We ran PET-OMat-S (machine-learned potential) on PdRuNi₂Ge₂Si₂ [Pm, No. 6] and found that its volume is 13.9 Å³/atom.

We ran r2SCAN on Sr₂FeNbO₆ (strontium iron niobium oxide) [P4/mmm, No. 123] (biaxially strained by +1.5% in the (110) plane) and found that its net magnetic moment is 0.47 μB/atom.

We ran PET-OMAD-S (machine-learned potential) on Cd₂B₂O₅ [P-1, No. 2] (biaxially strained by +1% in the (010) plane) and found that its energy relative to the unstrained cell is 1.124 meV/atom and its mean in-plane stress, positive in tension is 1.522 GPa.

When Mg₃FeSi₂O₈ [Pmc2₁, No. 26] ([010] axis strained uniaxially by +1.5%) is calculated with r2SCAN, the longest distance from Mg to its first shell of neighbours is 2.211 Å and the mean transverse strain is -0.388 %.

We ran rev-vdW-DF2 on ScPSe₂Te₂ [P-6m2, No. 187] and found that its density of states within about 0.2 eV of the Fermi level is 0.719 states/eV per atom.

When YScAl₂N₄ (yttrium scandium aluminum nitride) [Cm, No. 8] is calculated with rSCAN, the theoretical smallest direct gap is 2.177 eV.

We ran PBEsol on NaCl-type LaP ([110], [001] shear strain component = +2.4%) and found that its mean distance to the nearest neighbour is 2.988 Å, its shortest distance from P to its first shell of neighbours is 2.988 Å and its longest distance from P to its first shell of neighbours is 2.989 Å.

When YAl₅N₆ (yttrium aluminum nitride) [P-3m1, No. 164] (under 12 GPa pressure) is calculated with r2SCAN, the change in volume is -4.393 %.

When the Mo-Ir-Cu compound Mo₂IrCu [Pmm2, No. 25] (under 8 GPa pressure) is calculated with revTPSS, the theoretical band gap is 0.00 eV.

We ran PBE on a sheet of HfZrTe₂Se₂ (remark: doubtful) and found that its work function is 4.83 eV.

When rhombohedral LaWN₃ is calculated with PBEsol, the lattice constant a is 5.651 Å, the lattice constant c is 13.72 Å, the density is 9.574 g/cm³ and the mean distance to the nearest neighbour is 2.031 Å. In the lab, LaWN3 (R3c) shows a = 5.67, c = 13.79 Å (film, synchrotron X-ray diffraction).

When In₄Se₃S [P3m1, No. 156] is calculated with PBE0@PBE, the theoretical band gap is 1.66 eV.

We ran WC on KNaGeAs₂ [Ima2, No. 46] (biaxially strained by -1.5% in the (001) plane) and found that its energy relative to the unstrained cell is 1.940 meV/atom and its mean in-plane stress, positive in tension is -0.797 GPa.

When SrPbPI [Pmm2, No. 25] is calculated with PBE (remark: doubtful: the gap is so narrow that the bands may be crossed or inverted), the theoretical band gap is 0.09 eV.

When Cu2CoSnSe4 [C2] (+2% biaxial strain in the (001) plane) is calculated with SevenNet-0 (machine-learned potential), the energy relative to the unstrained cell is 4.221 meV/atom and the mean in-plane stress, positive in tension is 1.454 GPa.

We ran PBEsol on GeZrO₃ [Amm2, No. 38] and found that its volume is 13.9 Å³/atom.

When the Mo-Fe-Al compound MoFeAl₆ [C2/m, No. 12] (biaxially strained by -2.4% in the (100) plane) is calculated with PBEsol, the density of states within about 0.2 eV of the Fermi level is 0.546 states/eV per atom, the energy relative to the unstrained cell is 16.21 meV/atom and the mean in-plane stress, positive in tension is -7.889 GPa.

When IrPd₇Ge₂Si₆ [Pm, No. 6] is calculated with PET-OMat-S (machine-learned potential), the lowest optical phonon at the zone centre (negative if imaginary) is 61.42 cm⁻¹.

When Ti₄CN₃ [R-3m, No. 166] (in the unit cell of Hf₄CN₃) is calculated with PBEsol, the density of states within about 0.2 eV of the Fermi level is 0.481 states/eV per atom.

We ran LAK on Bi2RuFeO6 [C2/m] and found that its density of states within about 0.2 eV of the Fermi level is 0.268 states/eV per atom, its spin polarisation near the Fermi level is -98.36 % and its largest spin moment on one atom is 4.076 μB.

When Ba₂ZrTiO₆ (barium zirconium titanium oxide) [Fm-3m, No. 225] (under 20 GPa pressure) is calculated with GW (G0W0 from PBE), the theoretical band gap is 4.04 eV. In experiments on Ba2ZrTiO6 (alloy, Pm-3m) at ambient pressure, the band gap is 3.3 eV (diffuse reflectance).

We ran PET-OMat-S (machine-learned potential) on YSc₂AlN₄ (yttrium scandium aluminum nitride) [I-4m2, No. 119] and found that its formation energy is -1.54 eV/atom.

When HfZr₃O₈ (hafnium zirconium oxide) [P-42m, No. 111] is calculated with PBEsol, the static dielectric constant is 54.1.

We ran r2SCAN on a sheet of BiSbSe₃ (-1.2% in-plane biaxial strain) (remark: doubtful) and found that its ionization energy is 5.85 eV.

We ran PET-MAD-S 1.6 (machine-learned potential) on Mg₃ZnO₄ (magnesium zinc oxide) [Pmmm, No. 47] ([100] axis strained uniaxially by -1%) and found that its energy relative to the unstrained cell is 0.906 meV/atom and its uniaxial stress, positive in tension is -3.100 GPa.

When RbFeF₄ (rubidium iron fluoride) [P4/mmm, No. 123] (biaxially strained by +3% in the (001) plane) is calculated with r2SCAN (remark: doubtful), the energy relative to the unstrained cell is 13.30 meV/atom.

When Sc3AlN4 [Pm] is calculated with CHGNet 0.3.0 (machine-learned potential) (remark: doubtful), the volume is 12.6 Å³/atom.

We ran PBE on GaN (gallium nitride) and found that its density is 5.917 g/cm³, its mean distance to the nearest neighbour is 1.967 Å, its lattice constant a is 3.218 Å, its lattice constant c is 5.242 Å and its mean distance from the Ga site to its 4 nearest neighbours is 1.969 Å. Experiment gives GaN (P63mc) a density of 6.15 g/cm³ (wurtzite) and a = 3.188, c = 5.183 Å (wurtzite).

We ran LDA on SiO₂ [P1, No. 1] and found that its theoretical smallest direct gap is 6.728 eV. When SiO2 (P42/mnm) is measured, the optical gap is 8.75 eV (single crystal, 290 K, optical absorption threshold).

When CoO (cobalt oxide) [R3m, No. 160] (biaxially strained by -3% in the (0001) plane) is calculated with PBE+U, the largest spin moment on one atom is 2.547 μB. Experiment gives unstrained CoO (Fm-3m) an ordered moment of 3.8 μB (for Co, bulk).

We ran PW91 on a sheet of BiSbSeTe₂ (uniaxial strain of +1.5% in the sheet plane, transverse to the shortest primitive vector) and found that its hole mass (harmonic mean over directions) is 0.578 m_e.

We ran PBE on SbSc₂BN₄ [Cm, No. 8] (under 5 GPa pressure) and found that its volume is 11.9 Å³/atom.